{"compound": "Hf2Mn3Ge (hafnium manganese germanide)", "space_group": "P63/mmc", "method": "r2SCAN meta-GGA", "rigidity modulus [GPa]": 92, "Young's modulus [GPa]": 210}
{"compound": "MgGa2SiN4", "space_group": "I-42m", "method": "r2SCAN meta-GGA", "elongation of the crystal's equilibrium form": 1, "equilibrium morphology flatness": 1.009, "Wulff area fraction of the main facet family [%]": 62, "weighted surface energy γ̄ (Wulff shape) [J m-2]": 2.18, "formation energy of a 5 nm nanoparticle [eV/atom]": -0.785, "Wulff shape sphericity Ψ": 0.91}
{"compound": "Na2HgSnS4 (sodium mercury tin sulfide)", "space_group": "I-4", "method": "r2SCAN+rVV10", "enthalpy of formation [eV/atom]": -0.8}
{"compound": "inverse trirutile Cr2WO6", "space_group": "P42/mnm", "system": "(110) surface, on: anion", "method": "r2SCAN meta-GGA", "E_ads(H) on an anion [eV]": -0.43}
{"compound": "KAg2PS4", "space_group": "I-42m", "method": "r2SCAN meta-GGA", "rigidity modulus [GPa]": 15, "Young's modulus [GPa]": 40}
{"compound": "Ba(BrO3)2", "space_group": "C2/c", "method": "a search for surface states (r2SCAN)", "remark": "may differ on a face or cut of like energy", "computed in-gap extent of unoccupied surface states below the bulk CBM [eV]": 0.04, "computed extent of occupied surface states into the band gap [eV]": 0.07, "computed combined extension of occupied and unoccupied surface states into the gap [eV]": 0.11}
{"compound": "TiMnB3 (titanium manganese boride)", "space_group": "Cmcm", "method": "r2SCAN meta-GGA", "largest atom-resolved magnetic moment [Bohr magnetons]": 2.36, "J_s [T]": 0.00, "abs(P(E_F)) [%]": 0.00, "min(E_non-FM) − E_FM [meV per magnetic atom]": -6}
{"compound": "LaIr6Si4", "space_group": "P-6m2", "method": "r2SCAN meta-GGA", "total magnetic moment per atom [μB per atom]": 0.0}
{"compound": "Sr5Nb4O15 (strontium niobium oxide)", "space_group": "P-3c1", "method": "r2SCAN meta-GGA", "total magnetic moment per atom [μB per atom]": 0.0}
{"compound": "NaRu2Ga2C (sodium ruthenium gallium carbide)", "space_group": "P4/mmm", "method": "r2SCAN meta-GGA", "total magnetic moment per atom [μB per atom]": 0.0}
{"compound": "Ag", "space_group": "Fm-3m", "system": "(111) surface", "method": "BEEF-vdW, on RPBE's structures", "O adsorption energy (BEEF-vdW) [eV]": 1.94, "BEEF-vdW adsorption energy of OOH [eV]": 3.75, "ΔE_O* − ΔE_OOH* (BEEF-vdW) [eV]": -1.81}
{"compound": "RbYP2O7", "space_group": "P21/c", "method": "r2SCAN meta-GGA", "volume per atom [Å3/atom]": 16, "lab value": "volume 15.96 Å³/atom (293 K, diffraction)"}